Computed values

* Ag1 Cu1 O1 (No. 216): GGA-PBE lowest ω<sub>opt</sub>(Γ) (< 0 if imaginary) -243.4 1/cm
* Mg1 O2 Zn1 (No. 6), +2% biaxial strain parallel to (010), zero out-of-plane strain: GGA-PBE harmonic average of the effective mass of holes over crystal directions 0.899 mₑ, E<sub>strain</sub> 7.777 meV per atom, average of the two in-plane principal stresses (tension taken as positive) 4.875 GPa
* Ge3 Hf1 N8 Si2 (No. 6): GGA-PBEsol volumetric mass density 5.406 g/cm3, average nearest-neighbour interatomic distance 1.793 angstrom, lattice constant a 7.966 angstrom, lattice constant b 3.073 angstrom, unit-cell edge length c 7.993 angstrom, conventional-cell β 117.6 deg
* SiGe (P2/c): GGA-PBEsol (remark: doubtful) mean carrier speed at the Fermi energy 10.89 10⁵ m/s
* Cd1 Hg1 Se1 Te1 (No. 25), (010)-plane biaxial strain: -3%: GGA-PBEsol mean atomic volume 30.5 Å³/atom
* Mo1 Si6 W2 (No. 69), -0.8% [010] uniaxial strain: GGA-PBE lattice constant a 4.567 angstrom, lattice constant b 7.807 angstrom, unit-cell edge length c 13.71 angstrom, volumetric mass density 8.591 g/cm3, average nearest-neighbour interatomic distance 2.592 angstrom, minimum first-shell coordination distance d<sub>min</sub> of Si 2.582 angstrom
* Bi2 Li1 Na1 O6 (No. 146): GGA-PBEsol lattice constant a 5.529 angstrom, unit-cell edge length c 14.29 angstrom, volumetric mass density 7.164 g/cm3, average nearest-neighbour interatomic distance 2.114 angstrom
* Cr2 Ga6 Ti1 (No. 21): GGA-PBE DOS within ~0.2 eV of E<sub>F</sub> 0.851 states/eV per atom, DOS spin polarization near E<sub>F</sub> -38.42 %, largest single-site spin moment (m<sub>max</sub>) 2.764 μB
* Ga1 Sb1, (001)-plane biaxial strain: +1%: PET-MAD-S 1.6+D3(BJ) (machine-learned potential) mean atomic volume 28.7 Å³/atom
* InGa2BN4 (Cm): GW (G0W0 from PBE) calculated minimum direct band gap 2.115 eV
* Cr1 Nb1 S4 (No. 187), at a pressure of 8 GPa: rVV10 (remark: doubtful) mean atomic volume 16.4 Å³/atom
* Ga1 In1 N2 (No. 186), at a pressure of 4 GPa: SevenNet-0 (machine-learned potential) mean atomic volume 12.7 Å³/atom
* Mn2BiCl (P3m1), at 6 GPa: r2SCANh largest single-site spin moment (m<sub>max</sub>) 4.146 μB
* LaAg (Pm-3m): GGA-PBE Debye characteristic temperature from elastic data 152.0 K [experiment: Debye temperature = 125 K (cubic, calorimetric)]
* cesium silver indium chloride double perovskite (Fm-3m): r²SCAN mean atomic volume 29.1 Å³/atom [experiment: volume = 28.68 Å³/atom (213 K, diffraction)]
* Ga3 N8 V3 (No. 174), +1.6% [11-20] uniaxial strain: r²SCAN E<sub>strain</sub> 1.333 meV per atom, uniaxial stress (tension positive) 2.106 GPa
* PbAl2HfO6 (R32): MACE-MPA-0 (machine-learned potential) formation energy -2.69 eV atom⁻¹
* Pd1 Sn4 (No. 68): GGA-PBE DOS within ~0.2 eV of E<sub>F</sub> 0.331 states/eV per atom
* Ge2 N4 Si1 (No. 9), (001)-plane biaxial strain: +2.4%: HSE06@PBE calculated band gap 3.53 eV
* Al1 Ga3 P3 Sb1 (No. 156): LAK (remark: doubtful: the gap is so narrow that the bands may be crossed or inverted) calculated minimum direct band gap 0.127 eV
* 1T-SnSe<sub>2</sub>: PBE+D3(BJ) K<sub>0</sub> 34 GPa
* Al1 Bi1 Ni6 (No. 25): LDA formation energy -0.09 eV atom⁻¹
* Cd3MgZn2O6 (P31m), -0.5% uniaxial strain along [11-20]: r2SCAN+D3(BJ)-ATM E<sub>strain</sub> 0.084 meV per atom, uniaxial stress (tension positive) -0.381 GPa
* Au1 Hf2 O6 Sc1 (No. 25): GGA-PBEsol CBM effective mass 0.42 mₑ
* Pb2 S1 Se1 (No. 123): revPBE formation energy -0.64 eV atom⁻¹
* rock-salt YAs: r²SCAN K<sub>0</sub> 81 GPa
* As1 Cl1 In1 Li1 (No. 187), using the LiInPCl cell parameters: GGA-PBEsol DOS within ~0.2 eV of E<sub>F</sub> 0.908 states/eV per atom, mean carrier speed at the Fermi energy 2.366 10⁵ m/s
* Mo1 O1 S3 W1 (No. 44): r²SCAN (remark: doubtful: the cells may differ in a second way, such as a distortion that only some of them made, so their differences needn't come from the stated change) formation energy -0.78 eV atom⁻¹
* α-PbO2-type TiO<sub>2</sub>: MS2 harmonic average of the effective mass of holes over crystal directions 1.474 mₑ [experiment: TiO2 (anatase, I41/amd): hole mass = 0.8 m_e]
* Cd1 F6 Pb1 Rb2 (No. 123): AM05 mean atomic volume 20.3 Å³/atom
* MgI2 (P63/mmc): PET-OMat-S (machine-learned potential) G<sub>H</sub> 7.11 GPa, polycrystalline Young's modulus (Hill) 19.17 GPa
* Ga1 Te1, freestanding sheet, uniaxially strained in-plane by +1%, normal to a shortest lattice vector: HSE calculated band gap 2.21 eV